First-principles data

Formula, Space group, System, Method, Volume [Å³ per atom], measured
monoclinic Al2InGa2As5, Cm, -, PET-OMAD-S+D3(BJ) (machine-learned potential), 23.1, -
hexagonal Nb4SiC2P, P-6m2, -, BEEF-vdW, 13.8, -
orthorhombic CaPbTi2O6, Amm2, -, DFT (PBEsol), 12.4, -
SnB2TiO6, R-3, -, WC, 11.0, -
D022 NbPd3, -, -, OFR2, 15.0, volume = 15.01 Å³/atom (diffraction)
tetragonal GeSiC2, P-4m2, at a pressure of 2.5 GPa, r2SCAN meta-GGA, 11.0, -
L12-ordered CoPd3, -, -, EAM (force field), 14.0, -
triclinic Li2HgBr2I2, P1, -, HSE06 hybrid DFT, 34.1, -
Zn4Ag3, I4/mmm, -, HISS, 15.8, -
orthorhombic Nb5Cr, Cmmm, at a pressure of 15 GPa, HISS, 15.7, -
orthorhombic V3Li, Cmmm, -, r2SCAN meta-GGA, 13.9, -
zinc-blende CdSe, F-43m, -0.8% uniaxial strain along [111], DFT (PBEsol), 28.2, unstrained CdSe (P63mc): volume = 28.05 Å³/atom (diffraction)
rhombohedral Mg2CdZn2Se5, R3m, ε_biax = +1.5% in the (0001) plane, PET-OMat-S (machine-learned potential), 26.7, -
monoclinic Nb5W, C2/m, -, r2SCAN+D3(BJ), 17.3, -
B-Ta2O5, -, ε_biax = -0.5% in the (001) plane, DFT (PBEsol), 11.9, unstrained Ta2O5 (Pmmm): volume = 12.73 Å³/atom (diffraction)
trigonal NiCu3Ag2, P-3m1, +2% [0001] uniaxial strain, EAM (force field), 14.0, -
triclinic Sn3GeS8, P1, -, DFT (PBEsol), 26.2, -
orthorhombic LaSbO4, Cmmm, -, DFT (PBEsol), 14.8, -
trigonal RbAgPtF6, P312, -, rev-vdW-DF2, 19.7, -
tetragonal CaNiGeSi2, I4mm, -, PET-OMat-S (machine-learned potential), 17.0, -
tetragonal Sc2TaNbGe2, P-4m2, -, LAK, 19.6, -
orthorhombic Ta4GeSi7, Pmm2, -, DFT (PBEsol), 14.6, -
Hf2BiN, P63/mmc, -, MS1, 17.3, -
Pd3In, Pm-3m, -, DFT (PBEsol), 15.6, -